Compound, Symmetry, Case, Method, Remark, Result, lab value
Al1 As3 Ga2, Cm, -, GFN1-xTB (tight binding), -, bulk modulus B0 58 GPa, -
Se1 Zn1, -, -1% biaxial strain in the (001) plane, RPBE, -, average volume per atom 25 Å3/atom, unstrained Se1 Zn1 (F-43m): volume = 22.55 Å³/atom (diffraction)
MnSb, F-43m, -, r²SCAN, -, net magnetic moment μ 2.0 μB per atom, MnSb (P63/mmc): saturation moment per atom = 1.76 μB (0 K)
Nb1 Ta1, Cmmm, -, r²SCAN, -, average volume per atom 18 Å3/atom, -
Co1 Ni2 Si6, P-3m1, -, r²SCAN, -, computed energy band gap 0.0 eV, -
Ge3Si, P3m1, "+2.4% uniaxial strain along [1-100], other dimensions held", GFN1-xTB (tight binding), -, strain energy per atom 5.213 meV per atom; uniaxial stress (tension positive) 2.844 GPa, -
Cu2 Hf1 Se4 Zn1, I-4, +1% uniaxial strain along [001], WC, -, computed energy band gap 1.0 eV, -
B2 YZn, Pm-3m, -, LDA, -, average volume per atom 21 Å3/atom, volume = 22.90 Å³/atom (diffraction)
O8 Ti1 Zr3, C222, -2.25% biaxial strain in the (100) plane, r2SCANh, -, computed energy band gap 4.2 eV, -
Bi2 Mn1 Rb4, C2221, -, GGA-PBE, -, average volume per atom 48 Å3/atom, -
Ga1 In3 N4, Pm, +3.6% shear strain between [010] and [100], GGA-PBEsol, without LO-TO splitting, maximum zone-center phonon frequency (no LO-TO splitting) 610 cm^-1, -
PdAu2In3, R3m, at 4 GPa, GGA-PBE, -, cell parameter a 4.526 Å; unit-cell edge length c 22.25 Å; theoretical density 10.66 g/cc; mean nearest-neighbour (NN) spacing 2.723 Å, -